DFT-HSE06 gives Cs2CuTaS4 (Fddd) a computed band gap of 3.39 eV.
r2SCAN+rVV10 predicts that rhombohedral PoTe (R3, #146) has a computed band gap of 0.28 eV.
DFT-PBE gives orthorhombic Ca2CuSi3 (Fmmm, #69) a computed band gap of 0.00 eV.
DFT-r2SCAN predicts that rhombohedral Y2Co3Ni (R-3m, #166) has a computed band gap of 0.00 eV.
r2SCAN+rVV10 gives orthorhombic NaCrIBr2 (Pnma, #62) a computed band gap of 0.33 eV.
DD-r2SCANH with spin-orbit coupling gives trigonal RbLiBeF4 (P31c, #159) a computed band gap of 13.40 eV.
DFT-HSE06 gives orthorhombic Ca2CdSb2 (Cmc21, #36) a computed band gap of 0.76 eV.
GW (G0W0@r2SCAN) gives monoclinic CdS2O7 (cadmium disulfate) (P21, #4) a computed band gap of 8.03 eV.
DFT-r2SCAN gives monoclinic SrPbMoO5 (C2/m, #12) a computed band gap of 2.47 eV.
DFT-HSE06 predicts that monoclinic CsAu2F7 (C2/c, #15) has a computed band gap of 4.02 eV.
GW (G0W0@HSE06) predicts that tetragonal Cs2NbOBr5 (I4mm, #107) (start: HSE06) has a computed band gap of 4.03 eV.
DFT-HSE06 gives Cu2TiO3 (C2/m) a computed band gap of 2.40 eV.
r2SCAN+rVV10 predicts that orthorhombic PdPtSe2 (Pmna, #53) has a computed band gap of 0.00 eV.
DFT-HSE06 gives 4H-tin disulfide a computed band gap of 2.15 eV. In experiments on it, the band gap is 2.22 eV (4-layer polytype, optical absorption).
DFT-r2SCAN predicts that monoclinic BaSc2OF6 (Pm, #6) has a computed band gap of 5.18 eV.
DFT-r2SCAN predicts that tetragonal CeTl (P4/mmm, #123) has a computed band gap of 0.00 eV.